Simulation summary

Calculations on WRu3Si4 (space group R3) (+1.5% shear strain between [11-20] and [1-100]) with GAM yield an electronic density of states near the Fermi level (within about 0.2 eV) of 0.534 states/eV per atom, a strain energy per atom of 1.395 meV/atom and a tangential stress of 2.307 GPa. Calculations on Br3F (space group Cmc21) (at 6 GPa) with r2SCAN+D3(BJ) yield a volume per atom of 21.6 Å³ per atom. Calculations on CsHF (space group No. 12) (+1.5% strain along [100], no Poisson relaxation) with r2SCAN yield an εs of 5.8. With GFN1-xTB (tight binding), we obtain for Ga4BP5 (space group No. 82) a K0 of 75 GPa. With MACE-MPA-0 (machine-learned potential), we obtain for Be2Pb2BiSb3 (space group No. 5) (remark: without LO-TO splitting) a highest Γ-point phonon frequency of 452 1/cm. With r2SCAN+D4, we obtain for fluorite calcium fluoride a volume per atom of 13.3 Å³ per atom. In the lab, CaF2 (Fm-3m) shows a volume of 13.50 Å³/atom (100 K, diffraction). Calculations on bulk Janus 3R-MoSSe (+1.5% equibiaxial strain in (0001)) with GAM yield a calculated bandgap energy of 0.69 eV. When MoSSe (Janus 1H monolayer, P3m1) is measured, the optical gap is 1.75 eV (monolayer, 77 K, photoluminescence). With r2SCAN, we obtain for Tl2GeSeTe (space group P21/m) a heat of formation of -0.30 eV per atom. Calculations on SiBr2Cl (space group No. 12) (P = 1.5 GPa) with BEEF-vdW yield a lowest ω_opt(Γ) (< 0 if imaginary) of 21.13 1/cm. With r2SCAN, we obtain for SrMn2As2 (space group No. 139) (P = 0.5 GPa) a lattice parameter a of 4.073 Å, a length of lattice vector c of 13.03 Å, a D_calc of 5.338 g/cm3, an average distance from each atom to its closest neighbor of 2.700 Å and an average distance from the As site to its 4 nearest neighbors of 2.532 Å. With r2SCAN, we obtain for LaCo4Ga (space group No. 65) a magnetization M of 1.05 μB/atom. With r2SCAN, we obtain for dinickel boride (Ni2B) (space group No. 140) (P = 4.5 GPa) a volume per atom of 8.4 Å³ per atom. As measured, Ni2B (I4/mcm) at ambient pressure has a volume of 8.82 Å³/atom (diffraction). With PET-OMat-S (machine-learned potential), we obtain for SmOsGe3 (space group No. 107) a lowest ω_opt(Γ) (< 0 if imaginary) of 77.69 1/cm. Calculations on vanadium disulfide (VS2) (space group No. 166) (+0.8% equibiaxial strain in (0001)) with r2SCAN+D3(BJ) yield an electronic density of states near the Fermi level (within about 0.2 eV) of 0.328 states/eV per atom, a ⟨vF⟩ of 2.816 10⁵ m/s, a spin polarization near the Fermi level of 12.14 %, a maximum local spin moment of 0.952 μ_B, a strain energy per atom of 1.926 meV/atom and an avg. in-plane stress (+ = tension) of -1.387 GPa. With HSE06, we obtain for In3Al2P4Sb (space group No. 44) (uniaxial strain ε = -0.8% along [100]) (remark: without LO-TO splitting) a highest Γ-point phonon frequency of 420 1/cm. With PBEsol, we obtain for PtCu2Al (space group No. 123) a volume per atom of 12.8 Å³ per atom.